CaGdMg<sub>2</sub> [P4/mmm, tetragonal] by r²SCAN+rVV10 => modulus of rigidity 19 GPa, E 48 GPa
Sr12Al14O33 [I-4], (211) surface by DFT-r2SCAN (remark: perhaps lowered by a distortion) => surface energy γ 1.09 J/m²
Sc2Cu17 [R-3m], (02-21) surface by DFT-r2SCAN => surface energy γ 1.62 J/m²
Sr<sub>3</sub>Cu<sub>2</sub>Fe<sub>2</sub>O<sub>5</sub>Se<sub>2</sub> [I4/mmm, tetragonal] by DFT-r2SCAN => D<sub>calc</sub> 5.82 g cm⁻³, E<sub>hull</sub> (compound itself excluded from the hull) -10 meV/atom, cohesive energy E<sub>c</sub> 4.91 eV atom⁻¹
KGaSb<sub>4</sub> (2 0 3) surface [Pnma, orthorhombic] by r²SCAN+rVV10 (remark: may be polar) => surface energy γ 0.58 J/m²
pyrochlore Hg<sub>2</sub>Ru<sub>2</sub>O<sub>7</sub> by DFT-r2SCAN => D<sub>calc</sub> 8.89 g cm⁻³, E<sub>hull</sub> (compound itself excluded from the hull) -59 meV/atom, cohesive energy E<sub>c</sub> 3.90 eV atom⁻¹
Na<sub>2</sub>SiP<sub>2</sub> [Ibam, orthorhombic] by DD-RSH-CAM => calculated lowest direct band-to-band transition energy minus band gap in DD-RSH-CAM 0.46 eV
monoclinic Al15As16BiS48 [Cm] by DFT-HSE06 => calculated bandgap 1.71 eV
Hf<sub>3</sub>SiO<sub>8</sub> [P-43m, cubic], neutral vacancy on the silicon sublattice (V<sub>Si</sub>) by DFT-r2SCAN => net moment change per monovacancy (ΔM<sub>vac</sub>) 0.00 Bohr magnetons
Pd<sub>8</sub>Zn<sub>2</sub>Sb (5 1 -1) surface [C2/m, monoclinic] by the study of adsorption in HSE06+D4 (starting from r²SCAN's structures) => hydrogen adsorption energy E<sub>ads</sub> at the HSE06-D4 level -0.70 eV, sulfur adsorption energy E<sub>ads</sub> at the HSE06-D4 level -1.28 eV, E<sub>ads</sub>(H) − E<sub>ads</sub>(S) (HSE06+D4) 0.58 eV
L21 TbPd2Sn by DFT-r2SCAN => atomic volume 19.3 Å^3/atom; vs observed: volume 19.10 Å³/atom (diffraction)
YPtGa [Pnma, orthorhombic] by DFT-r2SCAN => modulus of rigidity 35 GPa, E 95 GPa
zinc-blende gallium phosphide [F-43m, cubic], start: r²SCAN by GW (G0W0 from r²SCAN) => calculated bandgap 2.42 eV; vs observed: band gap 2.3 eV (zinc-blende, indirect)
Y<sub>4</sub>N<sub>3</sub> (01-18) surface [R-3m, rhombohedral] by DFT-r2SCAN => surface energy γ 1.10 J/m²
cadmium cyanamide [I-42d, tetragonal] by r²SCAN+rVV10 => enthalpy of formation 0.03 eV atom⁻¹
Mg<sub>3</sub>ZnTe<sub>4</sub> [I-42m, tetragonal] by DFT-HSE06 => calculated bandgap 3.00 eV
cubic antiperovskite La<sub>3</sub>AlN by r²SCAN+rVV10 => modulus of rigidity 47 GPa, E 115 GPa
BaCu<sub>6</sub>P<sub>2</sub> [P4/mmm, tetragonal] by DFT-r2SCAN => modulus of rigidity 33 GPa, E 87 GPa
Ga<sub>2</sub>MoO<sub>6</sub> (0 0 1) surface [P4<sub>2</sub>/mnm, tetragonal] by band alignment in G0W0 (on r²SCAN's bands) => G0W0 ionization potential 6.47 eV, E<sub>vac</sub> − E<sub>CBM</sub> (G_0W_0) 4.44 eV
MnNiSi<sub>2</sub> [P2<sub>1</sub>, monoclinic] by r²SCAN+rVV10 => D<sub>calc</sub> 6.30 g cm⁻³, E<sub>hull</sub> (compound itself excluded from the hull) 20 meV/atom, cohesive energy E<sub>c</sub> 4.92 eV atom⁻¹, DOS at E<sub>F</sub> 0.18 per eV per atom
Ag2HgSnSeS3 [P1] by r²SCAN+rVV10 => bulk elastic modulus 33 GPa
tetragonal Bi2SrZn [I4/mmm] by revTPSS => atomic volume 28.6 Å^3/atom
B2 LiMg [Pm-3m] by DFT-r2SCAN => enthalpy of formation -0.05 eV atom⁻¹
Tm7Ta8VC16 [P-1] by DFT-PBEsol => bulk elastic modulus 241 GPa